trigonal Te [P3121] by CHGNet 0.3.0+D3(BJ) (machine-learned potential) (remark: without LO-TO splitting) → top zone-centre optical mode 126 cm-1; vs expt.: highest zone-centre phonon = 142 cm⁻¹ (crystalline tellurium, Raman scattering)